DFT results

Within r2SCAN+DMFT at 600 K with a fixed double counting, Li20Ni6N9 (space group #189) (double counting: fixed, bands: r2scan, kelvin: 600) is found to have a magnetic-ion character at the poorer band edge in DMFT, set to 0 if gapless or if a wide band determines the gap of 0.00 %. Within r2SCAN meta-GGA, RbSr2AsI2 (space group #59) is found to have a V/N of 40 Å3/atom. Sn4As2Se (space group I4/mmm) was studied in r2SCAN+rVV10, where its heat of formation equals 0.0 eV/atom. AlTiNS2 (space group #156) was studied in r2SCAN+rVV10, where its magnetization M equals 0.0 μB/atom. The (201) surface of Ir2WO6 (space group Pna21) was studied in r2SCAN meta-GGA (remark: may be polar), where its surface energy per unit area equals 1.5 J/m^2. Within HSE06 hybrid DFT, Mg3Te2S (space group #131) is found to have a calculated energy band gap of 2.7 eV. Within r2SCAN+rVV10, In2SiTe5 (space group #14) is found to have a V/N of 35 Å3/atom. NiCr2GeO6 (space group #146) was studied in r2SCAN+U, where its critical strain at the ideal tensile strength equals 18 % and its c-axis ideal tensile strength σ_ideal equals 43.3 GPa. SrPb3YbSnTe6 (space group #156) was studied in r2SCAN+rVV10, where its magnetization M equals 0.0 μB/atom. Ni3Ga3Sn4 (space group #229) was studied in r2SCAN meta-GGA, where its modulus of rigidity (G) equals 16 GPa and its Young's modulus E equals 46 GPa. Within r2SCAN+DMFT at 600 K with U = 3 eV, J = 0.4 eV and a fixed double counting, Ni2Pd3 (space group #164) (u: 3.0, j: 0.4, double counting: fixed, bands: r2scan, kelvin: 600) is found to have a magnetic-ion character at the poorer band edge in DMFT, set to 0 if gapless or if a wide band determines the gap of 0.00 %. Cr2FeP3 (space group Pnma) was studied in r2SCAN meta-GGA, where its crystal density equals 5.42 g cm⁻³, its formation energy ΔE_cp relative to the most competing phases equals 47 meV/atom, its atomization energy per atom equals 4.12 eV/atom and its density of states at the Fermi level equals 0.16 per eV per atom. Within r2SCAN meta-GGA, Mn6Zn2CN (space group #123) (remark: the magnetic order is undecided) is found to have a magnetization M of 0.6 μB/atom. Ba2FeCrO5 (space group #164) was studied in r2SCAN+U, where its V/N equals 16 Å3/atom. Within r2SCAN meta-GGA, SrTiC (space group #129) is found to have a crystal density of 3.11 g cm⁻³, a formation energy ΔE_cp relative to the most competing phases of 146 meV/atom, an atomization energy per atom of 5.21 eV/atom and a density of states at the Fermi level of 0.43 per eV per atom. TiMn2 (space group P63/mmc) was studied in r2SCAN meta-GGA, where its V/N equals 14 Å3/atom. Experimentally, it has a volume of 13.27 Å³/atom (diffraction). NbCrP3 (space group #8) was studied in r2SCAN+rVV10, where its V/N equals 15 Å3/atom. Within r2SCAN meta-GGA, Mo5N4 (space group #160) is found to have a crystal density of 9.25 g cm⁻³, a formation energy ΔE_cp relative to the most competing phases of 26 meV/atom, an atomization energy per atom of 5.72 eV/atom and a density of states at the Fermi level of 0.40 per eV per atom. Within r2SCAN meta-GGA, CrPt (space group #12) is found to have a B_0 of 175 GPa. NaSrNbVO6 (space group Fdd2) was studied in r2SCAN meta-GGA, where its maximum local magnetic moment equals 0.68 μ_B, its volume magnetization μ_0M equals 0.00 T and its energy of the lowest non-ferromagnetic order relative to the ferromagnetic state equals -4 meV per magnetic atom. PtHg3 (space group #129) was studied in r2SCAN meta-GGA, where its heat of formation equals -0.1 eV/atom. TiGa2Sn2 (space group #3) was studied in r2SCAN meta-GGA, where its magnetization M equals 0.0 μB/atom. Cu2Ga2TaSe5 (space group P-1) was studied in r2SCAN+rVV10, where its V/N equals 22 Å3/atom. Within HSE06 hybrid DFT, NaAgMoO4 (space group #74) is found to have a heat of formation of -1.6 eV/atom. Within r2SCAN+U, ZnMoO3 (space group #167) is found to have a B_0 of 208 GPa. The (10-17) surface of Co3Ni4Ge (space group R-3m) was studied in r2SCAN meta-GGA, where its surface energy per unit area equals 2.1 J/m^2. Within r2SCAN meta-GGA, TiNbCrMnNi (space group #99) is found to have a magnetization M of 0.1 μB/atom. MnAlSi2 (space group Cmcm) was studied in r2SCAN meta-GGA, where its modulus of rigidity (G) equals 108 GPa and its Young's modulus E equals 265 GPa. LuTiO3 (space group Cc) was studied in r2SCAN+U, where its V/N equals 12 Å3/atom. Within r2SCAN meta-GGA, TaReC (space group #129) is found to have a magnetization M of 0.0 μB/atom. Within r2SCAN+rVV10, YPd3Bi3 (space group #156) is found to have a V/N of 23 Å3/atom. Cu2MnHfS4 (space group #33) was studied in r2SCAN+rVV10, where its crystal density equals 5.71 g cm⁻³, its formation energy ΔE_cp relative to the most competing phases equals 9 meV/atom and its atomization energy per atom equals 4.87 eV/atom.